crystal, symmetry, system, measured, theory, remark, result
Sr2HfTiO6, P4/mmm, at 12 GPa, -, PET-MAD-S 1.6+D3(BJ) (machine-learned potential), -, volume 12 Å³ per atom
Cu, Fm-3m, -, volume 11.81 Å³/atom (diffraction), SevenNet-0 (machine-learned potential), -, volume 12 Å³ per atom
monoclinic ordered SnGe1.5Si0.5N4, #12, "+1.6% [100] uniaxial strain, lateral dimensions fixed", -, DFT-PBEsol, -, "energy relative to the unstrained cell 3.606 meV/atom; uniaxial stress, positive in tension 6.942 GPa"
YSc3In2N6, Cm, "-2.25% uniaxial strain along [100], other dimensions held", -, MACE-MPA-0 (machine-learned potential), -, "energy relative to the unstrained cell 5.690 meV/atom; uniaxial stress, positive in tension -6.848 GPa"
Sn2WSiO8, R3m, -, -, DFT-r2SCAN, -, lattice constant a 5.828 Å; lattice constant c 32.46 Å; density 3.013 g/cm³; mean distance to the nearest neighbour 1.756 Å; shortest distance from Si to its first shell of neighbours 1.593 Å; longest distance from Si to its first shell of neighbours 1.635 Å
ordered GeS0.5Se0.5, -, "two-dimensional structure, in-plane strain: +1%, biaxial", -, WC, -, ionization potential 4.6 eV
tetragonal ordered Ga0.25In0.25Al0.5N, #123, external pressure of 8 GPa, -, PET-MAD-S 1.6 (machine-learned potential), -, volume 9 Å³ per atom
ThIr2, Fd-3m, -, -, DFT-PBEsol, -, bulk modulus 225 GPa
rutile hafnium dioxide, #136, -, "HfO2 (monoclinic, P21/c): formation enthalpy -1140 kJ/mol, or -3.93 eV/atom (298 K)", SCAN, doubtful: it includes the strain energy of another functional's geometry, energy of formation -3.9 eV per atom
rhombohedral Zn2HfSiO6, #146, -, -, optB86b-vdW, doubtful: it includes the strain energy of another functional's geometry, energy of formation -2.6 eV per atom
MoNi2Cu, Fm-3m, -, -, DFT-PBEsol, -, density of states within about 0.2 eV of the Fermi level 1.049 states/eV per atom; mean Fermi velocity 2.019 10⁵ m/s
cubic Ba2BiTaO6, Fm-3m, -, -, MACE-MPA-0 (machine-learned potential), -, energy relative to the Amm2 structure -71.13 meV/atom
HfNiSi, F-43m, -, -, PET-OMat-S+D3(BJ) (machine-learned potential), without LO-TO splitting, top optical phonon 318 cm⁻¹
trigonal ZrSSe, #156, -, -, PW91, doubtful: it includes the strain energy of another functional's geometry, energy of formation -1.5 eV per atom
trigonal AuBiSeTe, #156, external pressure of 2 GPa, -, DFT-PBE, -, lattice constant a 4.376 Å; lattice constant c 7.471 Å; density 8.209 g/cm³; mean distance to the nearest neighbour 2.775 Å; mean distance from the Bi site to its first shell of neighbours 2.898 Å
tetragonal Fe2Co3Ag3, #99, "+1.5% [001] uniaxial strain, lateral dimensions fixed", -, DFT (LDA), doubtful, spin polarisation near the Fermi level -56.22 %
Ga2Al2SbPAs2, Aem2, -3% biaxial strain in the (010) plane, -, DFT-PBEsol, -, volume 23 Å³ per atom
rhombohedral MgPtO2, #166, +1% axial strain in the [11-20] direction, -, DFT-PBE, -, lattice constant c 18.36 Å; density 8.919 g/cm³; mean distance to the nearest neighbour 1.966 Å; shortest distance from Pt to its first shell of neighbours 1.939 Å; longest distance from Pt to its first shell of neighbours 1.939 Å; mean transverse strain -0.293 %
hexagonal La5Pb3, #193, +2.4% (0001) biaxial strain, -, DFT-PBEsol, -, density of states within about 0.4 eV of the Fermi level 1.157 states/eV per atom
trigonal ordered Mg0.5Cd0.25Zn0.25O, #156, applied [1-100]–[0001] shear of +4.5%, -, PBE0@PBE, -, calculated band gap 3.1 eV
cubic MgCo2O4 (magnesium cobaltite), #227, -, -, DFT-r2SCAN, -, net moment 0.0 μB per atom
BAl5N6, P3m1, -, -, MACE-MPA-0 (machine-learned potential), -, volume 10 Å³ per atom
tetragonal Ba3HfSn2O9, #123, -, -, SevenNet-0 (machine-learned potential), -, volume 15 Å³ per atom
tetragonal dimanganese antimonide, #129, -1.5% axial strain in the [001] direction, "unstrained Mn2Sb (Cu2Sb (C38) type, P4/nmm): saturation moment per atom 0.624 μB (extrapolated to 0 K, magnetization)", DFT-r2SCAN, -, net moment 0.0 μB per atom